First-principles data

AgCrSe2 (silver chromium diselenide) (R3m), spin polarization neglected by DFT-LDA => calculated Eg 0.00 eV; vs measured: AgCrSe2 (ordered layered phase, R3m): band gap = 0.5 eV (single crystal, optical conductivity from reflectivity)
FeCo2Ni (P4/mmm) by PET-OMat-S (machine-learned potential) => formation energy -0.03 eV/atom
Cd2STe (R-3m) by PET-OMAD-S (machine-learned potential) => elastic tensor component C44 31.48 GPa, polycrystalline Poisson's ratio ν (Hill average) 0.338, polycrystalline P-wave velocity 3.708 km/s, isotropic aggregate VS 1.833 km/s, Debye temperature (elastic) 214.6 K
ZrSc5N6 (C2/m) by PET-OMat-S (machine-learned potential) => incompressibility 204 GPa
Cd2InAl3O8 (Cm), +1.5% isotropic strain within the (001) plane by MACE-MPA-0 (machine-learned potential) => V/N 11.9 Å^3/atom
SnTe (tin telluride) (P6_3/mmc), from an initial WZ structure by PET-OMAD-S (machine-learned potential) => energy relative to the rock-salt phase 167.8 meV per atom
In4SiO8 (C2/m), at 4.5 GPa by DFT (r2SCAN) => a-axis lattice constant 12.76 Å, length of lattice vector b 3.139 Å, lattice constant c 9.972 Å, ρ_calc 6.390 g/cm³, average nearest-neighbor distance ⟨dNN⟩ 1.953 Å, d_min(Si–first shell) 1.696 Å
NiCu2Zn (P4/mmm), at 4 GPa by PET-OMAD-S (machine-learned potential) => V/N 11.1 Å^3/atom; vs measured: NiCu2Zn (P4/mmm) at ambient pressure: volume = 12.01 Å³/atom (diffraction)
Ba3P2As4I4 (P3m1) by DFT (PBEsol) => electronic density of states near the Fermi level (within about 0.4 eV) 0.637 states/eV per atom
Hf3CrN4 (Pm-3m), on the lattice of Hf3TiN4 by DFT (r2SCAN) => elastic tensor component C44 152.8 GPa, largest single-site spin moment (m_max) 3.354 Bohr magnetons, polycrystalline Poisson's ratio ν (Hill average) 0.231, polycrystalline P-wave velocity 6.537 km/s, isotropic aggregate VS 3.868 km/s, Debye temperature (elastic) 572.1 K
Fe3Co4Ni2Sn3 (P-3m1) by DFT (PBEsol) (remark: doubtful: it includes the strain energy of another functional's geometry) => formation energy 0.01 eV/atom
WMoTe4 (P-6m2), +3% biaxial strain in the (0001) plane by rev-vdW-DF2 => (0001) out-of-plane strain -1.476 %
B2 iron monosilicide by DFT-LDA (remark: doubtful) => electronic density of states near the Fermi level (within about 0.2 eV) 0.247 states/eV per atom
Ca2TiSnO6 (P4/mmm) by DFT (PBEsol) (remark: doubtful) => effective mass of electrons 0.63 m_e
HfGeO4 (Cmmm) by rSCAN => V/N 10.9 Å^3/atom; vs measured: HfGeO4 (I41/a): volume = 10.34 Å³/atom (diffraction)
ordered Ga0.75Al0.25As (Pmm2), +1% isotropic strain within the (100) plane by PET-OMAD-S (machine-learned potential) => energy relative to the unstrained structure 1.938 meV per atom, mean biaxial stress (tension positive) 1.340 GPa
Al5GaP6 (P31m), +0.8% isotropic strain within the (0001) plane by hybrid DFT (HSE06) => calculated Eg 2.48 eV
GaAlO3 (Cm), +0.5% isotropic strain within the (001) plane by DFT (PBE) => hole conductivity effective mass (directional harmonic mean) 4.195 m_e, energy relative to the unstrained structure 0.453 meV per atom, mean biaxial stress (tension positive) 1.727 GPa
HfO2 (hafnium oxide) (Pca2_1), +1% isotropic strain within the (001) plane by DFT (PBEsol) (remark: doubtful: the k-points may have missed a band edge, or a crossing of bands) => effective mass of electrons 1.96 m_e
NiAs-type MoN (P63/mmc), +1.5% biaxial strain in the (10-10) plane by DFT (PBE) => V/N 10.3 Å^3/atom; vs measured: unstrained MoN (P63mc): volume = 10.01 Å³/atom (diffraction)
MoSTe (Cm), +1.5% uniaxial strain parallel to [001] by PBE+D3(BJ) => a-axis lattice constant 13.50 Å, length of lattice vector b 3.316 Å, lattice constant c 5.811 Å, ρ_calc 6.665 g/cm³, average nearest-neighbor distance ⟨dNN⟩ 2.504 Å, d_min(S–first shell) 2.398 Å
MgZn2O3 (P3m1), P3m1 ordering, 17% unlike pairs by DFT (PBEsol) => calculated Eg 1.14 eV; vs measured: MgZn2O3 (alloy, P63mc): band gap = 3.99 eV (film, optical transmission)
Ag2H (P-3m1) by DFT (r2SCAN) => V/N 12.6 Å^3/atom
Al4PAs3 (Pmm2), +1.5% biaxial strain in the (001) plane by DFT (r2SCAN) => hole conductivity effective mass (directional harmonic mean) 0.282 m_e, energy relative to the unstrained structure 3.778 meV per atom, mean biaxial stress (tension positive) 1.791 GPa